{"compound": "ordered Hf0.8Zr0.2Se1.6Te0.4", "space_group": "P3m1", "system": "under 6 GPa", "method": "r2SCAN+rVV10", "average volume per atom [Å³ per atom]": 23}
{"compound": "Mo4AuGeC2", "space_group": "P-6m2", "system": "-1.6% axial strain in the [11-20] direction", "method": "PET-OMAD-S (machine-learned potential)", "average volume per atom [Å³ per atom]": 13}
{"compound": "Mg2HgBN3", "space_group": "I4/mmm", "method": "DFT (LDA)", "average volume per atom [Å³ per atom]": 12}
{"compound": "TiTaCu5Pt", "space_group": "Pmm2", "system": "-2.4% biaxial strain in the (001) plane", "method": "EAM (force field)", "average volume per atom [Å³ per atom]": 13}
{"compound": "WCoPt6", "space_group": "Fmmm", "method": "DFT-HSE06", "remark": "doubtful", "average volume per atom [Å³ per atom]": 15}
{"compound": "ZnCuMo2O8", "space_group": "P-1", "system": "at 16 GPa", "method": "DFT-PBEsol", "average volume per atom [Å³ per atom]": 10}
{"compound": "AgSnTlS3", "space_group": "Cmcm", "system": "(001)-plane biaxial strain: +1.6%", "method": "DFT-PBEsol", "average volume per atom [Å³ per atom]": 23}
{"compound": "Lu3Rh2Pt", "space_group": "P4/mmm", "method": "HSE03", "average volume per atom [Å³ per atom]": 19}
{"compound": "ZrCrAs", "space_group": "Pnma", "method": "DFT-r2SCAN", "average volume per atom [Å³ per atom]": 17}
{"compound": "Pb4Se3Te", "space_group": "P4mm", "method": "rev-vdW-DF2", "average volume per atom [Å³ per atom]": 31}
{"compound": "Li2BaSiO4", "space_group": "I-42m", "system": "-2% biaxial strain in the (100) plane", "observed": "unstrained Li2BaSiO4 (P63cm): volume = 12.55 Å³/atom (298 K, diffraction)", "method": "PET-OMat-S (machine-learned potential)", "average volume per atom [Å³ per atom]": 13}
{"compound": "Na4Cd4P2BiSb", "space_group": "Pm", "method": "BEEF-vdW", "average volume per atom [Å³ per atom]": 27}
{"compound": "Ba2Sc2O5", "space_group": "C2/m", "method": "DFT-PBEsol", "average volume per atom [Å³ per atom]": 16}
{"compound": "ordered Sr3Sn0.5Si0.5O", "space_group": "P4/mmm", "method": "SevenNet-l3i5 (machine-learned potential)", "average volume per atom [Å³ per atom]": 27}
{"compound": "AlTa4W5", "space_group": "P4/mmm", "method": "PET-OMAD-S (machine-learned potential)", "average volume per atom [Å³ per atom]": 16}
{"compound": "ordered In0.125Ga0.375Al0.5N", "space_group": "P3m1", "system": "under 6 GPa", "method": "DFT-PBEsol", "average volume per atom [Å³ per atom]": 11}
{"compound": "NaRhF6", "space_group": "R-3", "system": "(0001)-plane biaxial strain: -0.5%", "method": "DFT-PBEsol", "remark": "doubtful: the cell may not be fully relaxed", "average volume per atom [Å³ per atom]": 15}
{"compound": "ScFe2Ga4", "space_group": "I4/mmm", "method": "MACE-MPA-0 (machine-learned potential)", "average volume per atom [Å³ per atom]": 15}
{"compound": "LuPt2Al2", "space_group": "P4/nmm", "system": "-1% axial strain in the [110] direction", "method": "PET-OMat-S (machine-learned potential)", "average volume per atom [Å³ per atom]": 18}
{"compound": "ScCdGa", "space_group": "P-6m2", "method": "DFT-r2SCAN", "average volume per atom [Å³ per atom]": 20}
{"compound": "FeWCl7", "space_group": "P1", "method": "PET-OMat-S+D3(BJ) (machine-learned potential)", "average volume per atom [Å³ per atom]": 25}
{"compound": "Sn2GeC5", "space_group": "Amm2", "method": "PET-MAD-S 1.6 (machine-learned potential)", "average volume per atom [Å³ per atom]": 12}
{"compound": "MnPt2Cd", "space_group": "P4/mmm", "method": "DFT (LDA)", "average volume per atom [Å³ per atom]": 15}
{"compound": "Sc2MnCdC", "space_group": "P4/mmm", "method": "GAM", "average volume per atom [Å³ per atom]": 17}